Calculated properties

ordered GaP$_{0.4}$As$_{0.6}$ [Cm, no. 8], Si on the As site (site 2 of 3), 1-in-9 replacement; GGA-PBEsol; calculated largest eigenvalue gap in the neighborhood of the Fermi level 0.351 eV; calculated gap between the highest occupied and lowest unoccupied levels 0.000 eV [expt.: undoped GaP0.4As0.6 (alloy, F-43m): band gap 1.91 eV (300 K)]
ordered Ge$_{2.5}$Si$_{0.5}$N$_4$ [I$\bar{4}$, no. 82], neutral interstitial Si, calculated in a cell of 28 atoms; HSE06@PBE; calculated largest eigenvalue gap in the neighborhood of the Fermi level 2.073 eV; calculated gap between the highest occupied and lowest unoccupied levels 2.073 eV
ordered CdS$_{0.1}$Se$_{0.9}$ [P1, no. 1]; GGA-PBEsol; calculated largest eigenvalue gap in the neighborhood of the Fermi level 0.501 eV; calculated gap between the highest occupied and lowest unoccupied levels 0.501 eV
KNaGeF$_6$ [F$\bar{4}$3m, no. 216], O on the F site, 16.7% O substitution; HSE06@PBE (remark: doubtful); calculated largest eigenvalue gap in the neighborhood of the Fermi level 3.567 eV
ordered MgGe$_{0.5}$Si$_{0.5}$N$_2$ [Pc, no. 7]; rSCAN; calculated largest eigenvalue gap in the neighborhood of the Fermi level 4.005 eV; calculated gap between the highest occupied and lowest unoccupied levels 4.005 eV
Hf3ZrO8 [I-42m], neutral O vacancy (next to 2 Hf), 24-atom cell; HSE06@PBE; calculated largest eigenvalue gap in the neighborhood of the Fermi level 3.342 eV; calculated gap between the highest occupied and lowest unoccupied levels 2.036 eV
ordered GaTe$_{0.25}$Se$_{0.75}$ [P3m1, no. 156], neutral Te monovacancy, calculated in a cell of 32 atoms; HSE06@PBE; calculated largest eigenvalue gap in the neighborhood of the Fermi level 0.561 eV; calculated gap between the highest occupied and lowest unoccupied levels 0.561 eV
Ruddlesden-Popper Ba2ZrO4 [I4/mmm], Hf substituting for Zr, 1 in 5; GGA-PBEsol; calculated largest eigenvalue gap in the neighborhood of the Fermi level 3.122 eV; calculated gap between the highest occupied and lowest unoccupied levels 3.122 eV
MgZnO2 [P4/mmm], neutral Zn vacancy, 32-atom cell; LAK (remark: doubtful: the moment doesn't fit the electron count, so bands are partly filled on this k-mesh); calculated largest eigenvalue gap in the neighborhood of the Fermi level 2.822 eV; calculated gap between the highest occupied and lowest unoccupied levels 0.000 eV [expt.: Mg0.5Zn0.5O (alloy): band gap 4.5 eV (film)]
α-silicon nitride, S on the N site (site 4 of 4), 1-in-16 replacement; PBE+D3 (remark: doubtful: the moment doesn't fit the electron count, so bands are partly filled on this k-mesh); calculated largest eigenvalue gap in the neighborhood of the Fermi level 4.038 eV; calculated gap between the highest occupied and lowest unoccupied levels 0.000 eV [expt.: undoped Si3N4 (P31c): optical gap 5.6 eV (powder, diffuse reflectance edge)]
ordered ZnS$_{0.75}$Se$_{0.25}$ [P3m1, no. 156], neutral Zn monovacancy (site 1 of 4), calculated in a cell of 32 atoms; DFT-LDA; calculated largest eigenvalue gap in the neighborhood of the Fermi level 1.848 eV; calculated gap between the highest occupied and lowest unoccupied levels 0.000 eV
BaPbS$_2$O$_8$ [Pmc2$_1$, no. 26], neutral O monovacancy (site 6 of 6), calculated in a cell of 24 atoms; GGA-PBE; calculated largest eigenvalue gap in the neighborhood of the Fermi level 3.221 eV; calculated gap between the highest occupied and lowest unoccupied levels 3.221 eV
GeS2, In substituting for Ge in a sheet, 8.33% In; DFT-LDA; calculated largest eigenvalue gap in the neighborhood of the Fermi level 1.508 eV; calculated gap between the highest occupied and lowest unoccupied levels 0.000 eV
CaCdBi4O12 [Pm], neutral Bi vacancy (site 1 of 2), 36-atom cell; HSEsol; calculated largest eigenvalue gap in the neighborhood of the Fermi level 0.917 eV; calculated gap between the highest occupied and lowest unoccupied levels 0.917 eV; cell spin magnetic moment 5 Bohr magnetons; maximum local spin moment 0.801 Bohr magnetons
CdInGaSe$_4$ [I$\bar{4}$, no. 82], neutral Li interstitial, calculated in a cell of 35 atoms; PBE+rVV10L; calculated largest eigenvalue gap in the neighborhood of the Fermi level 1.051 eV; calculated gap between the highest occupied and lowest unoccupied levels 0.000 eV
Be$_2$Zn$_3$Se$_2$Te$_3$ [Cm, no. 8], Bi on the Te site (site 2 of 3), 1-in-9 replacement; PBE0 (remark: doubtful); calculated largest eigenvalue gap in the neighborhood of the Fermi level 0.971 eV; cell spin magnetic moment 0.000 Bohr magnetons; maximum local spin moment 0.000 Bohr magnetons